Calculated properties

[GGA-PBE] cubic SrTiO3 [Pm-3m]: atomic volume = 12.2 Å^3/atom [experiment: volume 11.85 Å³/atom (diffraction)]
[r²SCAN] Ba2SrHfTi2O9 [Cmmm], +1% biaxial strain in the (001) plane: longest center-to-vertex distance in the Sr coordination polyhedron = 2.877 angstrom, lattice strain perpendicular to the (001) planes = -0.594 %